First-principles data

Compound, Symmetry, Functional, Remark, Maximum zone-center phonon frequency (no LO-TO splitting) [cm^-1], experiment
CoNiCuAl2, P3m1, PET-OMat-S (machine-learned potential), without LO-TO splitting, 392, -
CoPtNi2, I-4m2, EAM (force field), without LO-TO splitting, 283, -
FeNi4, C2/m, MEAM (force field), without LO-TO splitting, 294, -
MgZrSn, P4/nmm, MACE-MPA-0 (machine-learned potential), without LO-TO splitting, 292, -
Mn3Fe3Ni4, P4/mmm, DFT-PBEsol, doubtful; without LO-TO splitting, 290, -
MoPt2Cu, P4/mmm, EAM (force field), without LO-TO splitting, 209, -
CoAuSn6, R-3, PET-OMat-S (machine-learned potential), without LO-TO splitting, 232, -
CsTlCu2Cl4, I222, DFT-PBEsol, without LO-TO splitting, 394, -
BaMnAs2O8, C2/m, PET-OMat-S (machine-learned potential), not the ground state; without LO-TO splitting, 862, -
Th2NBiO, I-4m2, MACE-MPA-0 (machine-learned potential), without LO-TO splitting, 419, -
Nb6Mn7, R-3m, DFT-PBEsol, without LO-TO splitting, 311, -
VRh5, Cmmm, SevenNet-l3i5 (machine-learned potential), without LO-TO splitting, 203, -
TiRuCoAl, F-43m, DFT-PBEsol, without LO-TO splitting, 342, -
MoIr8, I4/mmm, DFT-PBEsol, without LO-TO splitting, 226, -
Sc2TiRu3Si3, Amm2, DFT-PBEsol, without LO-TO splitting, 432, -
LaRuFeSi2, I-4m2, DFT-PBEsol, without LO-TO splitting, 439, -
Mg6InBi5, P-1, PET-MAD-S 1.6 (machine-learned potential), without LO-TO splitting, 236, -
ZrW2O8, P-3m1, rVV10, without LO-TO splitting, 1002, "ZrW2O8 (P213): highest zone-centre phonon 1030 cm⁻¹ (powder, 298 K, Raman)"
VMo11, Immm, PET-MAD-S 1.6 (machine-learned potential), without LO-TO splitting, 229, -
ScIrCoGa, F-43m, PET-OMat-S (machine-learned potential), without LO-TO splitting, 275, -
Zr2NbAu, P4/mmm, MACE-MPA-0 (machine-learned potential), without LO-TO splitting, 160, -
PdAuNiSn2, P3m1, DFT-PBEsol, without LO-TO splitting, 221, -
Sc2RuNi, P4/mmm, PET-OMat-S (machine-learned potential), without LO-TO splitting, 300, -
SrZn2P2, I4/mmm, SevenNet-0 (machine-learned potential), without LO-TO splitting, 294, "SrZn2P2 (P-3m1): highest zone-centre phonon 313 cm⁻¹ (film, Raman)"
CoAl2Si2, C2/m, DFT-PBEsol, without LO-TO splitting, 430, -
MgY2Se3, I4/mmm, PET-OMat-S (machine-learned potential), without LO-TO splitting, 233, -
FrGaS2, C2/c, DFT-PBEsol, without LO-TO splitting, 381, -
ZrIn2Al, I4/mmm, PET-OMat-S (machine-learned potential), without LO-TO splitting, 258, -
Zr3Pd5, P4/mmm, DFT-PBEsol, without LO-TO splitting, 221, -
Bi3PS3, P21/m, PET-OMat-S (machine-learned potential), without LO-TO splitting, 303, -
Au2AgIn2, Pmmn, DFT-PBEsol, without LO-TO splitting, 165, -
Hf2Co6B, Fm-3m, DFT-PBEsol, without LO-TO splitting, 663, -